With RPBE+SOC, we obtain for Cd2Bi [P6/mmm] an atomic volume of 29.0 Å³ per atom. Calculations on NiPt2 [Fm-3m] with DFT (PBEsol) yield an atomic volume of 15.2 Å³ per atom. With MACE-MPA-0 (machine-learned potential), we obtain for vanadium(II) selenide [Cmcm] (P = 4 GPa) (remark: doubtful: it relaxed to a cell whose proportions differ from the given one's by over 8%) an atomic volume of 17.1 Å³ per atom. Experimentally, VSe (P63/mmc) at ambient pressure has a volume of 16.59 Å³/atom (diffraction). Calculations on Ag2HgBi [F-43m] with PBE+D3(BJ) yield an atomic volume of 22.1 Å³ per atom. Calculations on cubic diamond (carbon) (under biaxial strain of -0.5% in the (111) plane) with r2SCAN+D3(BJ) yield an atomic volume of 5.6 Å³ per atom. Experimentally, unstrained C (Fd-3m) has a volume of 5.67 Å³/atom (323 K, diffraction). With CHGNet 0.3.0 (machine-learned potential), we obtain for wurtzite cadmium(II) sulfide (under biaxial strain of +1.2% in the (11-20) plane) an atomic volume of 26.4 Å³ per atom. In the lab, unstrained CdS (P63mc) shows a volume of 25.12 Å³/atom (diffraction). With r2SCAN+D3(BJ), we obtain for anhydrous lithium hydroxide [P4/nmm] (remark: doubtful: two programs disagree under rev-vdW-DF2) an atomic volume of 8.2 Å³ per atom. Experiment gives it a volume of 9.08 Å³/atom (diffraction). With PET-OMAD-S (machine-learned potential), we obtain for FeCoAs2 [Pmn21] (+1.2% biaxial strain in the (001) plane) an atomic volume of 13.1 Å³ per atom. With DFT (PBE), we obtain for anatase-type iridium(IV) oxide an atomic volume of 12.4 Å³ per atom. In experiments on IrO2 (P42/mnm), the volume is 10.68 Å³/atom (diffraction). With PET-OMat-S (machine-learned potential), we obtain for HfTiSi2O8 [I-4m2] (under biaxial strain of +1.2% in the (001) plane) an atomic volume of 10.7 Å³ per atom. With MACE-MPA-0 (machine-learned potential), we obtain for NbMnB4 [Pmmm] an atomic volume of 8.7 Å³ per atom. Calculations on YbPd2Pb2 [I4/mmm] (P = 3 GPa) with DFT (PBEsol) yield an atomic volume of 23.3 Å³ per atom. With DFT-LDA, we obtain for hexagonal close-packed elemental ruthenium (under biaxial strain of +2% in the (0001) plane) an atomic volume of 13.5 Å³ per atom. Measurements on unstrained Ru (P63/mmc) find a volume of 13.55 Å³/atom (diffraction). Calculations on SrPbNb2O6 [P4/mmm] (-2% uniaxial strain along [001]) with PET-MAD-S 1.6 (machine-learned potential) yield an atomic volume of 13.1 Å³ per atom. Calculations on BAl4As3Sb2 [R3m] with DFT (PBEsol) yield an atomic volume of 23.6 Å³ per atom. With r2SCAN meta-GGA, we obtain for Ta2Nb2AsP3 [Pmm2] (-1.2% uniaxial strain along [100]) an atomic volume of 16.2 Å³ per atom. With vdW-DF-cx, we obtain for Ge2Sc2Te5 [P-3m1] (P-3m1 order with 29% unlike pairs) an atomic volume of 28.3 Å³ per atom. With MACE-MPA-0 (machine-learned potential), we obtain for NbTi2MoN4 [P4/mmm] an atomic volume of 10.1 Å³ per atom. Calculations on rock salt scandium monoselenide [Fm-3m] with PET-MAD-S 1.6 (machine-learned potential) yield an atomic volume of 20.3 Å³ per atom. Measurements on ScSe (Fm-3m) find a volume of 20.09 Å³/atom (diffraction). Calculations on Al2AsPO8 [P222] (under biaxial strain of -1.6% in the (100) plane) with PBE+D3(BJ) yield an atomic volume of 14.2 Å³ per atom. With PBE+U, we obtain for Ni2PbSb3O8 [Ama2] an atomic volume of 15.8 Å³ per atom. With DFT (PBE), we obtain for KScNb2O6 [I-42m] an atomic volume of 12.5 Å³ per atom. With DFT (PBE), we obtain for TaV3O8 [Cmmm] an atomic volume of 10.5 Å³ per atom. Calculations on B2 silver monobromide with PET-MAD-S 1.6 (machine-learned potential) yield an atomic volume of 23.0 Å³ per atom. Measurements on AgBr (Fm-3m) find a volume of 24.04 Å³/atom (diffraction). Calculations on BaCaNb2O6 [P4/mmm] with WC yield an atomic volume of 13.1 Å³ per atom. Calculations on Ti2Nb2CN3 [I4/mmm] with PET-MAD-S 1.6 (machine-learned potential) yield an atomic volume of 10.4 Å³ per atom. Calculations on Sc2AlN3 [P-3m1] with optB86b-vdW yield an atomic volume of 10.4 Å³ per atom. Calculations on Au2S [Pn-3m] with PET-OMAD-S (machine-learned potential) yield an atomic volume of 23.9 Å³ per atom. In the lab, Au2S (Pn-3m) shows a volume of 21.09 Å³/atom (diffraction). Calculations on Bi4SSeTe4 [C2/m] (at 8 GPa) with PBE+D3(BJ) yield an atomic volume of 27.3 Å³ per atom. With SevenNet-l3i5 (machine-learned potential), we obtain for MgSn2ZnO4 [P3m1] an atomic volume of 15.8 Å³ per atom. With DFT (PBE), we obtain for dicesium selenide [P63/mmc] (P = 2 GPa) an atomic volume of 38.6 Å³ per atom. Calculations on ordered AlP0.5Sb0.5 [P4/mmm] with DFT (PBEsol) yield an atomic volume of 19.8 Å³ per atom.